We ran r2SCAN on WYN₃ in Pbca (spin polarisation off) and found that its energy of formation is -1.21 eV per atom.
We ran PBEsol on Be₂As₂O₇ in Cmmm and found that its energy of formation is -1.71 eV per atom.
We ran r2SCAN+U on CoAgCsF₆ in P-1 and found that its shear modulus is 19 GPa and its Young's modulus is 46 GPa.
We ran r2SCAN on RuIr3O8 in Immm and found that its energy of formation is -1.02 eV per atom.
When MgO is calculated with r2SCAN, the volume is 9.3 Å³ per atom. Experiment gives MgO (Fm-3m) a volume of 9.44 Å³/atom (diffraction).
We ran r2SCAN on WReC2 in R-3m and found that its bulk modulus is 333 GPa.
We ran PBEsol on the (2 1 0) FeHfP surface in Pnma (spin polarisation off) and found that its surface energy is 2.36 J/m².
When Co₃Th₂P₂N₂ in I4mm is calculated with r2SCAN+rVV10 (remark: the magnetic order is undecided), the net moment is 0.00 μB per atom.
We ran HSE06 on CdNa₄OF₄ in I4/mmm and found that its calculated band gap is 1.56 eV.
We ran r2SCAN on Ni₂CoMnSi₂ in P-3m1 and found that its shear modulus is 93 GPa and its Young's modulus is 240 GPa.
We ran PBEsol on Co₃BaN₂ in P-3m1 and found that its density is 5.92 g/cm³, its energy above competing phases is 302 meV/atom and its states at Fermi level is 0.75 per eV per atom.
When Ga₃CoMn₄ in Im-3m is calculated with r2SCAN, the net moment is 2.02 μB per atom.
When ZnRh in Pm-3m is calculated with r2SCAN, the density is 10.50 g/cm³, the energy above competing phases is -40 meV/atom, the cohesive energy is 3.89 eV/atom and the states at Fermi level is 0.47 per eV per atom.
We ran r2SCAN+rVV10 on Au2MoS4 in Pm and found that its density is 6.90 g/cm³, its energy above competing phases is 63 meV/atom and its cohesive energy is 4.12 eV/atom.
When SrCO₃ in C2/c is calculated with r2SCAN, the calculated band gap is 5.57 eV.
We ran r2SCAN on Cu₄Mn₃Si in P-6m2 and found that its shear modulus is 50 GPa and its Young's modulus is 131 GPa.